Relaxed structures from a DFT study of interstitial Ru in PbZrO3 (Pbam)

They can include metastable forms and reference structures, such as a clean host or a free molecule. Learned potentials proposed many of the starting structures, and made any amorphous part.

A periodic cell (O96Pb32RuZr32, charge -2), relaxed in r2SCAN with forces of up to 0.12 eV/Å left:
161
Lattice="0 11.8259 -8.2202 0 -11.8259 -8.2202 -11.8314 0 -8.2202" pbc="T T T"
O -11.633 0.155 -22.393
O -10.321 -1.681 -20.551
O -10.236 4.056 -20.55
Pb -10.621 1.322 -20.549
O -5.855 0.029 -18.862
O -11.635 0.154 -18.709
O -11.76 -5.877 -18.623
O -8.77 -0.075 -18.579
O -11.786 5.974 -18.642
Zr -10.399 -7.407 -18.477
Zr -10.252 -1.473 -18.484
Zr -4.387 -1.466 -18.46
Zr -7.429 1.457 -18.492
Zr -10.422 4.447 -18.501
O -11.67 -8.985 -18.263
O -9.091 -3.154 -18.253
O -6.128 -2.806 -18.265
O -5.751 2.836 -18.25
O -8.735 3.039 -18.235
O -11.728 2.938 -18.117
O -1.163 1.082 -16.476
Pb -10.621 1.455 -16.507
Pb -7.65 4.335 -16.461
Pb -10.62 -10.37 -16.376
Pb -7.648 -7.492 -16.424
O -10.034 -6.986 -16.438
O -7.716 -4.8 -16.444
Pb -10.113 -4.414 -16.435
Pb -7.084 -1.492 -16.371
O -10.687 -1.213 -16.443
O -4.7 -1.178 -16.401
O -7.09 1.15 -16.444
Pb -4.7 1.48 -16.389
O -10.033 4.842 -16.445
O -7.717 7.028 -16.437
Pb -10.114 7.408 -16.446
O -10.686 10.612 -16.44
O -11.729 -8.886 -14.766
O -6.13 -2.862 -14.686
O -8.713 3.093 -14.719
O -2.807 3.069 -14.693
O -8.738 -8.79 -14.648
O -9.097 -3.141 -14.58
O -11.68 2.851 -14.628
O -5.789 2.857 -14.641
O -9.098 8.665 -14.619
O -3.193 -3.14 -14.501
O -0.227 -2.784 -14.537
Zr -7.429 -10.368 -14.39
Zr -10.42 -7.381 -14.38
Zr -4.484 -7.408 -14.4
Zr -7.341 -4.469 -14.397
Zr -10.346 -1.495 -14.395
O -8.944 -0.004 -14.368
O -2.88 -0.034 -14.447
Zr -7.508 1.442 -14.372
Zr -1.49 1.504 -14.402
Zr -10.398 4.416 -14.405
Zr -4.505 4.459 -14.395
Zr -7.341 7.384 -14.393
Zr -10.251 10.354 -14.399
O -11.748 5.959 -14.26
O -8.762 11.744 -14.301
O -5.864 -5.887 -14.193
O -11.78 -5.847 -14.24
Zr -4.386 -1.456 -14.175
O -5.893 5.947 -14.232
O -2.872 -6.01 -14.086
O -6.007 -0.048 -14.054
O -8.835 -5.968 -13.988
O -11.828 0.006 -13.974
O -2.911 5.875 -14.034
O -8.834 5.879 -13.945
Pb -4.736 -10.41 -12.327
O -7.247 -10.026 -12.331
O -4.23 -7.743 -12.331
Pb -7.735 -7.385 -12.327
Pb -1.799 -7.394 -12.321
Pb -4.199 -4.525 -12.334
Pb -10.041 -4.431 -12.336
O -1.608 -4.212 -12.331
O -7.552 -4.084 -12.331
O -5.052 -2.233 -12.331
O -10.489 -1.846 -12.332
Pb -1.077 -1.846 -12.331
Pb -7.241 -1.57 -12.342
Ru -2.747 0.145 -12.332
Pb -10.603 1.452 -12.322
Pb -4.895 1.582 -12.331
O -7.755 1.741 -12.332
O -1.208 1.843 -12.331
O -10.181 4.049 -12.332
O -4.228 4.131 -12.331
Pb -7.729 4.432 -12.326
Pb -1.832 4.514 -12.328
Pb -10.007 7.334 -12.342
Pb -4.127 7.451 -12.332
O -7.532 7.779 -12.331
O -4.583 9.979 -12.331
Pb -7.066 10.328 -12.337
O -8.837 -5.966 -10.672
O -8.839 5.882 -10.716
O -2.88 -6.005 -10.575
O -6.012 -0.054 -10.605
O -2.915 5.878 -10.628
O -5.871 -5.893 -10.469
Zr -4.387 -1.456 -10.487
O -5.9 5.942 -10.428
Zr -1.527 -10.371 -10.287
Zr -4.488 -7.408 -10.26
Zr -7.342 -4.466 -10.266
Zr -1.425 -4.503 -10.258
Zr -10.345 -1.498 -10.269
O -8.956 0.008 -10.298
Zr -7.507 1.44 -10.291
Zr -1.491 1.503 -10.259
Zr -4.506 4.46 -10.266
Zr -7.343 7.387 -10.27
Zr -1.436 7.392 -10.273
O -3.188 -3.137 -10.158
O -2.883 -0.033 -10.216
O -9.09 -3.136 -10.08
O -0.223 -2.788 -10.124
O -3.196 8.692 -10.061
O -0.244 9.04 -10.071
O -2.808 -8.788 -9.97
O -6.119 -2.873 -9.967
O -5.789 2.857 -10.017
O -2.807 3.07 -9.968
O -8.709 3.096 -9.947
Pb -4.209 -4.317 -8.287
Pb -7.081 -1.493 -8.294
Pb -1.268 -1.491 -8.283
O -4.699 -1.178 -8.26
Pb -4.699 1.483 -8.27
Pb -1.763 -7.456 -8.213
O -4.178 -7.02 -8.218
O -1.777 -4.697 -8.224
O -7.092 1.149 -8.218
O -1.163 1.08 -8.186
Pb -1.762 4.367 -8.226
O -4.177 4.811 -8.223
O -1.779 7.13 -8.217
Pb -4.207 7.507 -8.16
Pb -1.267 10.333 -8.158
O -2.815 3.03 -6.481
O -3.199 -3.137 -6.38
O -6.133 -2.8 -6.391
O -0.247 -2.783 -6.369
O -5.754 2.84 -6.413
Zr -1.436 -4.435 -6.169
Zr -4.385 -1.465 -6.201
Zr -1.525 1.457 -6.154
Zr -1.424 7.322 -6.183
O -2.919 -0.051 -6.006
O -5.85 0.033 -5.798
O -1.659 -4.094 -4.111
Pb -1.196 -1.456 -4.114
O -1.4 1.858 -4.111
O -0.002 0.002 -2.469
O -2.926 -0.046 -2.216

A periodic cell (O96Pb32RuZr32, charge -4), relaxed in r2SCAN:
161
Lattice="0 11.8259 -8.2202 0 -11.8259 -8.2202 -11.8314 0 -8.2202" pbc="T T T"
Zr -10.332 -1.505 -22.496
O -11.67 0.12 -22.36
O -10.227 4.055 -20.555
O -9.607 -1.653 -20.541
Pb -10.621 1.493 -20.535
O -11.712 0.049 -18.811
O -5.877 0.025 -18.783
O -11.788 -5.909 -18.643
Zr -10.285 -1.478 -18.574
Zr -10.393 -7.409 -18.475
Zr -7.347 -4.418 -18.471
Zr -4.397 -1.45 -18.479
Zr -7.436 1.435 -18.466
Zr -10.419 4.459 -18.486
O -8.848 0.003 -18.419
O -6.08 -2.849 -18.307
O -5.705 2.809 -18.289
O -8.664 3.105 -18.296
O -9.088 -3.161 -18.199
O -11.619 2.835 -18.219
O -10.661 -1.206 -16.466
Pb -10.567 1.418 -16.477
Pb -10.153 7.506 -16.452
Pb -7.617 -7.533 -16.436
O -10.039 -7.015 -16.446
O -7.708 -4.832 -16.444
Pb -10.124 -4.355 -16.435
Pb -4.21 -4.27 -16.395
O -4.688 -1.209 -16.386
O -7.082 1.216 -16.41
Pb -4.687 1.464 -16.419
Pb -7.627 4.322 -16.449
O -10.039 4.792 -16.45
O -7.695 6.984 -16.442
O -10.654 10.656 -16.423
Pb -10.565 -10.476 -16.344
Pb -7.077 -1.405 -16.295
O -11.682 -8.925 -14.675
O -6.126 -2.891 -14.677
O -5.735 2.849 -14.651
O -8.669 3.119 -14.706
O -2.76 3.129 -14.681
O -9.106 8.659 -14.676
O -8.705 -8.757 -14.618
O -9.078 -3.123 -14.598
O -11.643 2.818 -14.591
O -3.196 -3.164 -14.536
O -8.899 -0.002 -14.465
O -2.905 -0.015 -14.46
Zr -10.416 -7.379 -14.405
Zr -7.334 -4.487 -14.41
Zr -10.303 -1.453 -14.41
Zr -1.508 1.513 -14.38
Zr -10.388 4.419 -14.408
Zr -4.49 4.487 -14.405
Zr -7.355 7.399 -14.425
Zr -7.436 1.486 -14.27
O -11.775 5.923 -14.268
O -11.818 -5.884 -14.216
O -5.864 -5.899 -14.189
Zr -4.369 -1.456 -14.171
O -5.948 5.909 -14.219
O -6.045 -0.124 -14.115
O -2.874 -6.014 -14.047
O -8.87 -5.933 -13.967
O -2.953 5.913 -14.009
O -8.862 5.897 -13.915
Pb -4.171 -4.528 -12.365
Pb -10.024 -4.447 -12.378
O -1.585 -4.139 -12.35
Pb -7.235 -1.606 -12.374
Pb -4.11 7.502 -12.364
Pb -7.225 10.275 -12.376
Pb -4.76 -10.407 -12.305
O -7.261 -10.087 -12.336
O -4.224 -7.782 -12.337
Pb -7.752 -7.446 -12.313
Pb -1.792 -7.417 -12.311
O -7.563 -4.077 -12.335
O -5.05 -2.246 -12.337
O -10.474 -1.779 -12.334
Pb -0.967 -1.67 -12.343
Ru -2.87 0.134 -12.322
Pb -10.536 1.548 -12.29
O -8.183 1.657 -12.341
Pb -4.962 1.663 -12.341
O -1.134 1.885 -12.333
O -10.179 4.018 -12.337
O -4.288 4.099 -12.335
Pb -7.711 4.503 -12.317
Pb -1.827 4.492 -12.32
Pb -10.015 7.35 -12.33
O -7.577 7.808 -12.333
O -4.4 10.052 -12.337
O -8.872 5.906 -10.757
O -8.896 -5.92 -10.703
O -2.983 5.932 -10.676
O -2.895 -5.986 -10.632
O -5.917 -5.947 -10.489
Zr -4.37 -1.46 -10.504
O -6.087 -0.166 -10.547
Zr -7.429 1.483 -10.408
O -5.973 5.883 -10.443
O -0.051 5.878 -10.447
Zr -1.518 -10.372 -10.28
Zr -4.482 -7.401 -10.27
Zr -7.347 -4.477 -10.263
Zr -1.423 -4.469 -10.287
Zr -10.302 -1.455 -10.264
Zr -1.504 1.506 -10.288
Zr -4.493 4.484 -10.265
Zr -1.442 7.394 -10.279
O -2.963 0.043 -10.188
O -8.965 0.064 -10.232
O -3.175 -3.142 -10.121
O -0.174 -2.841 -10.058
O -11.617 2.796 -10.128
O -2.767 -8.747 -9.981
O -9.025 -3.071 -10.036
O -6.069 -2.947 -9.96
O -5.721 2.84 -9.996
O -8.639 3.15 -9.996
O -2.724 3.152 -10.019
O -3.135 8.739 -10.018
O -0.142 8.942 -10.011
Pb -7.084 -1.422 -8.398
Pb -4.225 -4.244 -8.306
Pb -1.222 -1.465 -8.25
O -4.683 -1.229 -8.281
O -7.106 1.21 -8.265
Pb -1.213 10.346 -8.251
O -1.157 -10.665 -8.228
Pb -1.749 -7.445 -8.23
O -4.168 -7.027 -8.232
O -1.764 -4.737 -8.234
O -1.134 1.119 -8.231
Pb -4.701 1.455 -8.231
Pb -1.751 4.4 -8.208
O -4.157 4.811 -8.225
O -1.81 7.048 -8.232
O -2.806 3.037 -6.498
O -0.157 8.932 -6.543
O -3.17 -3.122 -6.413
O -0.2 -2.822 -6.39
O -5.756 2.851 -6.411
O -6.112 -2.823 -6.345
Zr -1.436 -4.433 -6.191
Zr -4.389 -1.451 -6.2
O -8.82 -0.046 -6.21
Zr -7.448 1.425 -6.201
Zr -1.515 1.459 -6.167
Zr -4.479 4.411 -6.181
Zr -1.422 7.343 -6.183
O -2.911 -0.042 -6.106
O -0.028 -0.043 -5.854
O -5.835 0.059 -5.906
Pb -1.173 -1.412 -4.162
O -1.661 -4.06 -4.117
O -1.527 1.778 -4.121
O -0.085 -0.09 -2.36
O -2.988 0.03 -2.137

A periodic cell (O96Pb32RuZr32, charge -3, atomic moments summing to 0.6 μB), relaxed in r2SCAN:
161
Lattice="0 11.8259 -8.2202 0 -11.8259 -8.2202 -11.8314 0 -8.2202" pbc="T T T"
O -11.649 0.147 -22.38
O -10.207 -1.632 -20.554
O -10.233 4.035 -20.564
Pb -10.56 1.323 -20.491
O -11.745 0.074 -18.751
O -6.037 -0.139 -18.713
O -11.822 5.946 -18.681
O -11.82 -5.908 -18.631
Zr -10.429 -7.397 -18.497
Zr -10.278 -1.463 -18.469
Zr -4.39 -1.434 -18.485
O -8.916 0.049 -18.465
Zr -7.411 1.461 -18.528
Zr -10.421 4.444 -18.495
O -11.694 -8.966 -18.209
O -9.037 -3.096 -18.219
O -6.024 -2.933 -18.208
O -11.703 2.89 -18.159
O -8.748 3.063 -18.195
O -5.843 2.913 -18.143
O -10.033 -6.977 -16.45
O -7.742 -4.845 -16.452
Pb -10.106 -4.403 -16.473
Pb -7.049 -1.447 -16.462
O -1.173 1.069 -16.473
Pb -10.622 1.46 -16.467
Pb -7.646 4.301 -16.474
O -7.725 7.037 -16.453
O -10.697 10.622 -16.459
Pb -10.632 -10.37 -16.387
Pb -7.679 -7.454 -16.434
Pb -4.258 -4.218 -16.405
O -10.732 -1.211 -16.421
O -4.659 -1.192 -16.4
O -7.119 1.162 -16.422
Pb -4.704 1.524 -16.389
O -10.093 4.848 -16.447
Pb -10.126 7.427 -16.45
O -11.748 -8.878 -14.782
O -6.097 -2.91 -14.754
O -8.743 -8.777 -14.682
O -2.835 3.045 -14.74
O -8.761 3.071 -14.715
O -9.124 -3.148 -14.596
O -0.209 -2.799 -14.581
O -11.73 2.867 -14.634
O -5.798 2.869 -14.638
O -9.118 8.659 -14.626
O -3.187 -3.114 -14.519
Zr -7.425 -10.358 -14.391
Zr -10.429 -7.379 -14.392
Zr -4.491 -7.37 -14.43
Zr -7.351 -4.449 -14.407
Zr -10.359 -1.491 -14.402
O -2.904 -0.02 -14.423
Zr -7.528 1.441 -14.398
Zr -1.494 1.5 -14.395
Zr -10.433 4.418 -14.41
Zr -4.499 4.474 -14.408
Zr -7.355 7.383 -14.41
Zr -10.26 10.374 -14.403
O -11.777 -5.832 -14.252
O -8.967 -0.001 -14.344
O -5.901 -5.902 -14.202
Zr -4.404 -1.448 -14.188
O -11.779 5.966 -14.239
O -5.886 5.964 -14.232
O -2.895 -6 -14.094
O -6.046 -0.085 -14.071
O -8.844 -5.978 -13.983
O -11.821 0.038 -13.969
O -2.893 5.846 -14.045
O -8.86 5.889 -13.954
Pb -7.762 -7.411 -12.357
O -5.09 -2.234 -12.356
Pb -10.669 1.432 -12.352
Pb -4.938 1.653 -12.351
Pb -10.02 7.378 -12.38
Pb -4.136 7.479 -12.372
Pb -7.077 10.413 -12.39
O -7.617 -10.139 -12.339
O -4.194 -7.757 -12.338
Pb -1.773 -7.307 -12.33
Pb -4.202 -4.503 -12.326
Pb -10.046 -4.439 -12.349
O -1.649 -4.222 -12.341
O -7.569 -4.074 -12.349
O -10.512 -1.845 -12.338
Pb -1.083 -1.782 -12.321
Pb -7.267 -1.488 -12.347
Ru -2.81 0.167 -12.306
O -7.637 1.734 -12.336
O -1.275 1.865 -12.339
O -10.222 4.059 -12.335
O -4.222 4.122 -12.346
Pb -7.758 4.453 -12.31
Pb -1.821 4.506 -12.296
O -7.543 7.789 -12.342
O -4.589 10.008 -12.347
O -8.857 -5.966 -10.698
O -8.897 5.917 -10.726
O -2.905 -5.993 -10.574
O -6.065 -0.093 -10.614
O -2.952 5.891 -10.626
O -5.876 -5.887 -10.488
Zr -4.412 -1.457 -10.521
O -5.989 5.857 -10.46
Zr -1.527 -10.371 -10.277
Zr -4.499 -7.41 -10.276
Zr -7.356 -4.464 -10.287
Zr -1.426 -4.461 -10.268
Zr -10.36 -1.493 -10.28
O -8.963 0.011 -10.308
Zr -7.531 1.449 -10.286
Zr -1.502 1.5 -10.268
Zr -4.515 4.47 -10.274
Zr -7.35 7.393 -10.289
Zr -1.452 7.386 -10.272
O -3.2 -3.126 -10.191
O -0.163 -2.842 -10.176
O -2.984 0.036 -10.192
O -9.089 -3.12 -10.089
O -5.73 2.783 -10.119
O -3.168 8.735 -10.059
O -0.227 9.013 -10.07
O -2.843 -8.803 -9.952
O -6.107 -2.903 -9.968
O -8.702 3.126 -9.996
O -2.793 3.095 -9.979
Pb -4.673 1.439 -8.35
Pb -4.239 -4.344 -8.332
Pb -7.096 -1.495 -8.334
O -4.718 -1.163 -8.287
Pb -1.766 -7.466 -8.238
O -4.192 -7.003 -8.23
O -1.79 -4.673 -8.232
Pb -1.349 -1.395 -8.218
O -1.19 1.088 -8.185
O -7.071 1.209 -8.238
Pb -1.753 4.368 -8.231
O -4.241 4.778 -8.238
O -1.766 7.145 -8.226
Pb -1.269 10.31 -8.179
O -2.803 3.074 -6.554
O -3.273 -3.213 -6.353
O -6.148 -2.805 -6.435
O -0.317 -2.737 -6.31
Zr -1.454 -4.449 -6.189
Zr -4.404 -1.489 -6.233
O -2.738 -0.303 -6.236
O -8.742 -0.105 -6.195
O -5.734 2.815 -6.234
Zr -1.441 7.355 -6.194
Zr -1.604 1.458 -6.126
O -5.844 0.027 -5.827
Pb -4.493 1.567 -4.318
Pb -1.202 -1.505 -4.179
O -1.687 -4.095 -4.12
O -1.32 1.88 -4.099
O -0.015 0.005 -2.453
O -2.974 0.013 -2.231

A periodic cell (O96Pb32RuZr32, charge -1, atomic moments summing to 0.9 μB), relaxed in r2SCAN:
161
Lattice="0 11.8259 -8.2202 0 -11.8259 -8.2202 -11.8314 0 -8.2202" pbc="T T T"
O -11.656 0.142 -22.373
O -10.313 -1.679 -20.553
O -10.209 4.071 -20.553
Pb -10.629 1.329 -20.55
O -5.858 0.043 -18.883
O -11.66 0.138 -18.734
O -11.779 5.98 -18.66
O -11.775 -5.874 -18.642
O -8.767 -0.063 -18.583
Zr -10.402 -7.396 -18.479
Zr -10.249 -1.463 -18.475
Zr -7.429 1.479 -18.499
Zr -10.413 4.455 -18.506
O -11.661 -8.979 -18.253
O -6.133 -2.783 -18.277
O -9.075 -3.128 -18.245
O -11.719 2.929 -18.152
O -5.749 2.856 -18.239
O -8.726 3.063 -18.235
O -7.089 1.138 -16.451
O -1.159 1.1 -16.474
Pb -10.618 1.477 -16.495
Pb -7.649 4.366 -16.461
Pb -10.098 7.425 -16.457
O -10.67 10.637 -16.45
Pb -10.615 -10.347 -16.389
Pb -7.65 -7.462 -16.428
O -10.042 -6.979 -16.439
O -7.703 -4.777 -16.444
Pb -10.098 -4.402 -16.429
Pb -7.14 -1.483 -16.425
O -10.671 -1.188 -16.436
O -4.737 -1.158 -16.435
Pb -4.707 1.528 -16.407
O -10.041 4.846 -16.447
O -7.703 7.048 -16.441
O -11.721 -8.894 -14.737
O -8.732 -8.769 -14.658
O -6.126 -2.813 -14.663
O -8.706 3.105 -14.709
O -2.805 3.072 -14.685
O -9.086 -3.125 -14.592
O -3.186 -3.119 -14.56
O -11.665 2.851 -14.636
O -5.785 2.882 -14.648
O -9.077 8.695 -14.639
O -0.208 -2.785 -14.549
O -2.902 -0.038 -14.469
Zr -7.428 -10.345 -14.387
Zr -10.411 -7.372 -14.379
Zr -4.484 -7.382 -14.39
Zr -7.333 -4.445 -14.393
Zr -10.323 -1.482 -14.386
O -8.914 -0.002 -14.359
Zr -7.497 1.457 -14.384
Zr -1.499 1.498 -14.409
Zr -10.401 4.429 -14.406
Zr -4.494 4.476 -14.403
Zr -7.336 7.396 -14.392
Zr -10.248 10.365 -14.411
Zr -4.41 -1.464 -14.343
O -8.76 11.757 -14.304
O -5.865 -5.869 -14.22
O -11.773 -5.842 -14.228
O -11.769 5.958 -14.244
O -5.876 5.969 -14.243
O -2.894 -5.968 -14.056
O -8.829 -5.939 -13.994
O -11.817 0.017 -13.982
O -5.971 -0.001 -14.046
O -8.843 5.901 -13.957
O -2.902 5.887 -14.031
Pb -4.731 -10.391 -12.33
O -7.249 -9.997 -12.333
O -4.244 -7.732 -12.333
Pb -7.719 -7.357 -12.326
Pb -1.785 -7.376 -12.33
Pb -10.03 -4.422 -12.337
Pb -4.151 -4.446 -12.337
O -1.645 -4.161 -12.333
O -7.513 -4.06 -12.333
O -4.817 -2.001 -12.333
O -10.481 -1.833 -12.333
Pb -1.008 -1.819 -12.332
Pb -7.133 -1.494 -12.341
Ru -2.809 0.104 -12.333
Pb -10.615 1.458 -12.327
Pb -4.898 1.654 -12.333
O -7.68 1.754 -12.333
O -1.269 1.8 -12.333
O -10.177 4.063 -12.333
O -4.228 4.147 -12.332
Pb -7.74 4.436 -12.331
Pb -1.813 4.515 -12.331
Pb -10.004 7.337 -12.336
Pb -4.12 7.436 -12.333
O -7.54 7.781 -12.333
O -4.576 9.982 -12.333
Pb -7.085 10.343 -12.339
O -8.832 -5.937 -10.673
O -11.822 0.013 -10.684
O -8.845 5.901 -10.709
O -2.899 -5.964 -10.609
O -5.975 -0.004 -10.617
O -2.905 5.888 -10.635
O -5.875 -5.877 -10.448
O -5.88 5.966 -10.421
Zr -1.525 -10.36 -10.289
Zr -4.485 -7.38 -10.275
Zr -1.425 -4.484 -10.254
Zr -7.334 -4.441 -10.274
Zr -10.322 -1.483 -10.281
Zr -4.412 -1.464 -10.324
O -8.923 0.006 -10.31
Zr -7.498 1.456 -10.282
Zr -1.501 1.497 -10.256
Zr -4.496 4.476 -10.263
Zr -7.338 7.398 -10.274
Zr -1.419 7.4 -10.281
Zr -4.384 10.365 -10.269
O -2.905 -0.038 -10.197
O -9.082 -3.121 -10.072
O -3.182 -3.116 -10.102
O -0.207 -2.788 -10.117
O -3.185 8.702 -10.059
O -0.227 9.048 -10.072
O -2.8 -8.767 -9.983
O -6.118 -2.821 -9.995
O -5.787 2.883 -10.015
O -8.706 3.106 -9.957
O -2.806 3.073 -9.981
Pb -1.244 -1.492 -8.262
Pb -4.708 1.528 -8.259
Pb -1.745 -7.462 -8.214
O -4.156 -7.007 -8.223
O -1.769 -4.715 -8.221
Pb -4.194 -4.359 -8.244
Pb -7.139 -1.481 -8.241
O -4.738 -1.157 -8.229
O -7.09 1.137 -8.215
O -1.159 1.099 -8.192
Pb -1.746 4.364 -8.229
O -4.155 4.821 -8.222
O -1.77 7.112 -8.225
Pb -4.194 7.463 -8.205
Pb -1.242 10.334 -8.186
O -2.803 3.055 -6.465
O -3.186 -3.124 -6.388
O -6.137 -2.778 -6.385
O -0.228 -2.775 -6.374
O -5.753 2.86 -6.43
Zr -1.419 -4.427 -6.165
Zr -4.382 -1.459 -6.177
Zr -1.523 1.467 -6.156
Zr -1.424 7.341 -6.191
O -2.919 -0.036 -6.005
O -5.854 0.045 -5.783
O -1.646 -4.081 -4.113
Pb -1.182 -1.444 -4.114
O -1.37 1.863 -4.113
O -2.925 -0.032 -2.22

A periodic cell (O96Pb32RuZr32, charge +1, atomic moments summing to 0.9 μB), relaxed in r2SCAN:
161
Lattice="0 11.8259 -8.2202 0 -11.8259 -8.2202 -11.8314 0 -8.2202" pbc="T T T"
O -8.841 -0.002 -22.424
O -11.746 0.053 -22.28
O -10.425 -1.795 -20.551
Pb -10.586 1.327 -20.551
O -10.189 4.067 -20.551
O -5.907 0.009 -18.898
O -11.747 0.053 -18.821
O -8.841 -0.003 -18.679
Zr -10.413 -7.384 -18.491
Zr -10.258 -1.456 -18.457
Zr -7.431 1.487 -18.506
Zr -10.414 4.446 -18.515
O -11.637 -9.011 -18.251
O -5.721 2.82 -18.252
O -8.695 3.089 -18.251
O -9.054 -3.1 -18.233
O -6.111 -2.813 -18.25
O -11.68 2.847 -18.236
O -4.762 -1.116 -16.471
Pb -7.674 4.398 -16.461
Pb -10.073 7.428 -16.46
Pb -10.612 -10.297 -16.438
Pb -7.674 -7.428 -16.421
O -10.053 -7.041 -16.434
O -7.693 -4.785 -16.434
Pb -10.072 -4.398 -16.419
Pb -7.134 -1.529 -16.436
O -10.645 -1.15 -16.432
O -7.102 1.149 -16.449
Pb -10.613 1.529 -16.444
Pb -4.681 1.516 -16.424
O -10.053 4.785 -16.447
O -7.694 7.041 -16.446
O -3.146 -3.086 -14.656
O -2.765 3.089 -14.655
O -11.678 -8.98 -14.644
O -8.692 -8.734 -14.629
O -9.052 -3.09 -14.63
O -6.067 -2.847 -14.643
O -0.198 -2.8 -14.556
O -11.635 2.814 -14.63
O -5.717 2.8 -14.556
O -8.693 3.099 -14.647
O -9.052 8.728 -14.65
O -2.958 0.001 -14.473
Zr -7.43 -10.339 -14.376
Zr -10.413 -7.38 -14.366
Zr -4.494 -7.384 -14.377
Zr -7.333 -4.446 -14.366
Zr -10.316 -1.487 -14.375
Zr -4.419 -1.476 -14.422
Zr -7.489 1.455 -14.424
Zr -1.496 1.477 -14.422
Zr -10.413 4.442 -14.39
Zr -4.484 4.468 -14.416
Zr -7.334 7.385 -14.39
Zr -10.258 10.37 -14.424
O -5.915 -5.92 -14.219
O -8.907 0.003 -14.201
O -5.904 5.921 -14.245
O -6 -0.052 -14.06
O -8.873 -5.913 -14.017
O -2.97 -5.89 -13.981
O -8.873 5.913 -13.998
O -2.946 5.892 -13.981
Pb -4.735 -10.372 -12.331
O -7.243 -9.96 -12.331
O -4.274 -7.752 -12.33
Pb -7.713 -7.374 -12.331
Pb -1.788 -7.385 -12.331
Pb -10.034 -4.454 -12.33
Pb -4.089 -4.464 -12.33
O -7.557 -4.068 -12.33
O -1.632 -4.089 -12.33
O -10.505 -1.867 -12.33
Pb -0.957 -1.753 -12.33
O -4.394 -1.655 -12.331
Pb -7.161 -1.328 -12.33
Ru -2.958 0 -12.33
Pb -10.653 1.456 -12.33
O -1.522 1.656 -12.33
O -7.322 1.795 -12.33
Pb -4.959 1.754 -12.331
O -10.197 4.084 -12.33
O -4.284 4.09 -12.33
Pb -7.74 4.465 -12.331
Pb -1.825 4.465 -12.331
Pb -10.006 7.36 -12.33
Pb -4.127 7.387 -12.33
O -7.549 7.743 -12.331
O -4.585 9.975 -12.33
Pb -7.093 10.372 -12.33
O -2.97 -5.891 -10.68
O -8.873 5.912 -10.662
O -2.945 5.891 -10.68
O -8.873 -5.914 -10.644
O -6 -0.052 -10.601
O -8.907 0.002 -10.459
O -5.915 -5.918 -10.442
O -0.011 -5.92 -10.417
O -5.904 5.922 -10.416
O 0.001 5.92 -10.446
Zr -1.532 -10.358 -10.289
Zr -4.494 -7.384 -10.284
Zr -7.333 -4.446 -10.295
Zr -10.317 -1.487 -10.286
Zr -7.334 7.385 -10.271
Zr -1.421 7.384 -10.284
Zr -4.384 10.358 -10.289
Zr -1.431 -4.468 -10.245
Zr -4.42 -1.477 -10.239
O -2.959 0 -10.188
Zr -7.489 1.455 -10.237
Zr -1.496 1.477 -10.239
Zr -4.485 4.468 -10.245
O -0.199 -2.799 -10.104
O -5.718 2.801 -10.105
O -2.758 -8.721 -10.027
O -9.055 -3.092 -10.032
O -3.149 -3.088 -10.006
O -6.069 -2.846 -10.018
O -8.696 3.097 -10.012
O -2.768 3.087 -10.004
O -3.159 8.72 -10.029
O -0.198 9.008 -10.033
O -1.154 -10.708 -8.251
Pb -1.723 -7.456 -8.216
O -4.135 -7.042 -8.227
O -1.78 -4.784 -8.214
Pb -4.193 -4.369 -8.225
Pb -7.135 -1.53 -8.224
Pb -1.235 -1.516 -8.236
O -10.646 -1.149 -8.229
O -4.762 -1.117 -8.191
O -7.101 1.149 -8.212
O -1.154 1.117 -8.19
Pb -4.68 1.516 -8.238
Pb -1.723 4.37 -8.226
O -4.135 4.784 -8.214
O -1.78 7.042 -8.227
Pb -4.192 7.457 -8.215
Pb -1.236 10.31 -8.204
O -3.156 -3.104 -6.413
O -6.109 -2.814 -6.411
O -0.195 -2.82 -6.408
O -5.718 2.818 -6.408
O -2.756 3.107 -6.412
Zr -1.421 -4.442 -6.157
Zr -4.384 -1.468 -6.152
Zr -1.531 1.468 -6.152
Zr -1.431 7.358 -6.195
O 0 -5.907 -5.994
O -2.959 0.002 -6.018
O -0.011 5.905 -6.023
O -5.907 0.009 -5.763
O -0.008 -0.009 -5.763
O -1.641 -4.074 -4.11
Pb -1.18 -1.456 -4.11
O -1.33 1.853 -4.11
O -0.008 -0.009 -2.458
O -2.958 0 -2.203
